formula, space group, system, theory, remark, result, observed
La6Pt4CuAuIn6, P-62m, -, DFT (PBEsol), -, volume per atom 23 A^3/atom, -
Ti₄N₃, Cmmm, -, HSE06 hybrid DFT, -, density of states N(E) averaged over approximately EF ± 0.4 eV 0.376 states/eV per atom, -
InGa2AlP4, P1, "Ge substituting for P (site 4 of 8), 1 in 16", HSE06 hybrid DFT, -, theoretical largest eigenvalue gap in the neighborhood of the Fermi level 0.896 eV; theoretical HOMO-LUMO gap 0.000 eV, -
SrMg₂In₉, P4/mmm, -, r²SCAN+D3(BJ)-ATM+SOC, -, density of states N(E) averaged over approximately EF ± 0.4 eV 0.416 states/eV per atom, -
RbKGeF₆, P3m1, -, SevenNet-0 (machine-learned potential), -, bulk elastic modulus 18 GPa, -
MgPt2In, I4/mmm, "neutral Pt-on-Mg antisite, 32-atom cell, from the pure elements", PET-MAD-S 1.6 (machine-learned potential), -, formation enthalpy 1.1 eV, -
copper aluminum ditelluride, I4̄2d, "Hf on the Al site, 25% Hf substitution", HSE06 hybrid DFT, -, theoretical largest eigenvalue gap in the neighborhood of the Fermi level 0.838 eV; theoretical HOMO-LUMO gap 0.525 eV; total spin magnetic moment of the cell 1 μ_B; largest local magnetic moment (spin contribution) 0.569 μ_B, undoped CuAlTe2 (I-42d): band gap = 2.06 eV
Y₃SnC, R3̄m, "O on the C site, 1 in every 7 substituted", HSE06 hybrid DFT, -, substitution energy -3.8 eV, -
ZrTi₂In₅, I4/mmm, "neutral In vacancy (next to 6 In, 4 Ti and 2 Zr), 32-atom simulation cell, with respect to the elemental phases", r²SCAN+SOC, doubtful: it includes the strain energy of another functional's geometry, formation enthalpy 1.9 eV, -
CuIn₄, C2/m, "neutral interstitial C, 30-atom supercell, In-rich conditions", PET-OMAD-S (machine-learned potential), -, formation enthalpy 2.9 eV, -
HfZrSnSe6, -, "Pt substituting for Zr in a sheet, 1 in 4", HSE06 hybrid DFT, -, theoretical largest eigenvalue gap in the neighborhood of the Fermi level 0.984 eV; theoretical HOMO-LUMO gap 0.984 eV, -
tin disulfide, I4₁/amd, "Rh on the Sn site, 1 in every 8 substituted", r2SCAN meta-GGA, doubtful: it includes the strain energy of another functional's geometry, substitution energy 0.5 eV, -
Mg₃VO₄, Pm3̄m, "Mo on the vanadium site, 1 in every 4 substituted", r2SCAN meta-GGA, -, "cell length a 4.250 Å; doped-site bond distance d_avg, averaged over the 6 nearest neighbours 2.175 Å; volumetric strain based on volume per atom 1.289 %", -
AgZnGaSe₃ (010) surface, Cm, t_film = 10.0 Å, HSE06 hybrid DFT, -, "theoretical direct gap Eg,dir 2.328 eV", -
BaSrPtGe (112̄0) surface, R3m, t_film = 6.6 Å, DFT (PBEsol), -, vacuum work function 2.9 eV, -
NiPtBi₂O₈, P2/m, -, LDA+U, -, density of states N(E) averaged over approximately EF ± 0.4 eV 0.255 states/eV per atom; spin polarization around the Fermi energy -6.20 %; largest local magnetic moment (spin contribution) 1.739 μ_B, -
K2NiF4-type barium orthostannate, -, "Mo on the Sn site, 1 in every 5 substituted", LAK, -, total spin magnetic moment of the cell 2 μ_B; largest local magnetic moment (spin contribution) 1.662 μ_B, -
iron, -, "thin (0001)-oriented layer, thickness ≈ 8 Å, Ag substituted for the outermost Fe", MS0, -, total magnetic moment per atom 1.3 μ_B/atom, -
Nb₅TiC₆ (010) surface, C2/m, t_film = 9.4 Å, r2SCAN meta-GGA, -, density of states N(E) averaged over approximately EF ± 0.2 eV 0.373 states/eV per atom, -
SrRh₂O₆ (112̄0) surface, P3̄1m, t_film = 5.2 Å, DFT (PBEsol), -, total magnetic moment per atom 0.0 μ_B/atom, -
YS2, P21/c, "(001) surface, 3.9 Å film", DFT (PBEsol), -, theoretical bandgap 2.5 eV, -
RbLi₂YCl₆ (112̄0) surface, R3̄, t_film = 13.0 Å, HSE06 hybrid DFT, -, surface energy per unit area 0.2 J/m2, -
K₂SrCr₂O₈, R3̄m, "neutral Sr vacancy, 52-site supercell", optB88-vdW, -, total spin magnetic moment of the cell 1.998 μ_B; largest local magnetic moment (spin contribution) 0.124 μ_B, -
Ba₆Au₃SbAs₂, Immm, -, HSE06 hybrid DFT, -, volume per atom 33 A^3/atom, -